MoRuGe (P-6m2) | PBEsol | lowest q = 0 optical phonon frequency ν_opt (minus sign if imaginary) 99.31 cm^-1 | basal-plane resistivity due to electron-phonon scattering at 300 K 13.09 μΩ-cm | phonon contribution to the c-axis resistivity at 300 K 14.57 μΩ-cm | electron-phonon interaction constant lambda 0.277 | electronic mean free path ℓ at 300 K 10.80 nm
O1-NiO2 (P-3m1), +1.5% uniaxial strain along [1-100] | rev-vdW-DF2 | ΔE vs. the undeformed cell 2.011 meV atom⁻¹ | σ_uniaxial (tensile > 0) 4.555 GPa
In5P2As3 (Cm), at 3 GPa | HSE06 | calculated minimum direct band gap 1.019 eV; vs measured: In5P2As3 (alloy, F-43m): band gap 0.79 eV (film, 77 K, photoluminescence)
Sr3Ca3SnS8 (R-3m), +3% uniaxial strain along [11-20] | r2SCAN+D3(BJ)-ATM | V/N 26 Å³/atom